Calculated properties

[DFT-r2SCAN] Fe2Pt in C2/m: shear modulus = 33.0 GPa, Young's modulus = 93.8 GPa, Poisson ratio = 0.42, density = 12.7 g/cm³, hydrostatic bulk modulus = 196 GPa, universal anisotropy index = 6.1
[DFT-HSE06] orthorhombic FrNiCoF6 in #74: computed least direct gap = 2.39 eV, computed band gap with spin-orbit coupling = 2.27 eV
[DFT-r2SCAN] Ta10Ga6B in P-31m: interband ε2 (0.5 eV) = 51, interband ε2 (0.75 eV) = 43, interband ε2 (1 eV) = 32, interband ε2 (1.25 eV) = 24, interband ε2 (1.5 eV) = 21, interband ε2 (2 eV) = 24
[DFT-r2SCAN] TiPtZn in Cmcm: reflectance (450 nm) = 49 %, reflectance (550 nm) = 54 %, reflectance (633 nm) = 54 %, reflectance (650 nm) = 54 %
[r²SCAN+SOC] K2Re3S6 in C2/c: valence spin splitting = 0.00 meV, valence spin splitting coefficient α = 0.00 eV Å, conduction spin splitting = 0.00 meV, conduction spin splitting coefficient α = 0.00 eV Å
[DFT-r2SCAN] monoclinic Sr3Ag7Sb4 in #12: volume = 24 Å³/atom
[DFT-r2SCAN] CaCo2Si3 in Cmcm: states at the Fermi level = 0.31 per eV per atom
[DFT-r2SCAN] orthorhombic Cm(CN2)F in #63: hole mass (along b) = 0.78 m_e, hole mass (along c) = 1.1 m_e, hole mass (along a) = 3.5 m_e
[DFT-r2SCAN] tetragonal Cu4Te2SeS in #121: electrons per atom (filled shells, Cu 3d) = 9.6, band centre from the Fermi level (filled shells, Cu 3d) = -2.69 eV, electrons per atom (filled shells, Te 5s) = 1.8, band centre from the Fermi level (filled shells, Te 5s) = -11.45 eV, electrons per atom (filled shells, Te 5p) = 4.4, band centre from the Fermi level (filled shells, Te 5p) = -2.96 eV
[r²SCAN+U+rVV10] orthorhombic Rb2CuBr2Cl2 in #64: magnetic moment = 0.0 μB/atom
[DFT-r2SCAN] orthorhombic K2ReF8 in #62: electron effective mass = 27.00 m_e
[r²SCAN+U+rVV10] monoclinic Fe(NH3)2C2O4 in #15: bulk modulus = 24 GPa
[DFT-HSE06] KLiTiTe3 in P21/m: computed band gap = 0.5 eV
[DFT-r2SCAN] orthorhombic Ti6AlBi in #38: electrons per atom (filled shells, Ti 3d) = 3.0, band centre from the Fermi level (filled shells, Ti 3d) = -1.15 eV, electrons per atom (filled shells, Al 3p) = 2.8, band centre from the Fermi level (filled shells, Al 3p) = -2.17 eV, electrons per atom (filled shells, Bi 6s) = 1.6, band centre from the Fermi level (filled shells, Bi 6s) = -12.21 eV
[r²SCAN+rVV10] tetragonal Rb2TcBrCl5 in #107: nearest neighbours (Tc–Cl) = 2.36 Å, nearest neighbours (Tc–Br) = 2.51 Å, nearest neighbours (Rb–Cl) = 3.52 Å
[DFT-r2SCAN] tetragonal Zr10IrSb5 in #97, Sb-121 Moessbauer spectrometry: mean isomer shift against InSb = 2.29 mm/s
[r²SCAN+rVV10] 1T-NiTe2: mean Bader basin volume (Ni) = 12.5 Å³, mean Bader basin volume (Te) = 27.7 Å³
[DFT-HSE06] orthorhombic TlIrTeO6 in #74: computed least direct gap = 1.34 eV
[DFT-r2SCAN] orthorhombic Y2BiTeO8 in #65: electrons per atom (filled shells, Y 4d) = 1.1, band centre from the Fermi level (filled shells, Y 4d) = -3.50 eV, electrons per atom (filled shells, Bi 6s) = 1.5, band centre from the Fermi level (filled shells, Bi 6s) = -8.84 eV, electrons per atom (filled shells, Bi 6p) = 1.2, band centre from the Fermi level (filled shells, Bi 6p) = -4.57 eV
[r²SCAN+U] cubic Ca3Mo2Si3O12 in #230: bulk over shear modulus = 2.08, longitudinal sound speed = 7.53 km/s, transverse sound speed = 4.08 km/s, mean sound speed = 4.55 km/s, Debye temperature = 598 K, minimum lattice thermal conductivity = 1.7 W/(m K)
[DFT-r2SCAN] orthorhombic LaAlO3 in #63: bulk modulus = 120 GPa [lab value: LaAlO3 (R-3c): bulk modulus = 195.8 GPa (average of Carpenter et al.'s measured elastic constants)]
[DFT-r2SCAN] rhombohedral LaSb5O12 in #166: electrons per atom (filled shells, Sb 5p) = 1.2, band centre from the valence band top (filled shells, Sb 5p) = -3.76 eV, electrons per atom (filled shells, O 2p) = 5.0, band centre from the valence band top (filled shells, O 2p) = -2.29 eV
[r²SCAN+U] Rb2CrCl5·H2O in Pnma: electron density of states mass = 5.2 m_e, effective density of conduction states at 300 K = 3e+20 per cm³, distance to the next conduction band of its spin = 0.00 eV, hole mass = 8.8 m_e, hole density of states mass = 7.9 m_e, effective density of valence states at 300 K = 5.6e+20 per cm³
[DFT-r2SCAN] KLaO2 in P63/mmc: energy above hull = 9 meV/atom, cohesive energy = 5.47 eV/atom, density = 4.67 g/cm³ [lab value: KLaO2 (α-NaFeO2 type, R-3m): density = 4.72 g/cm³ (X-ray density)]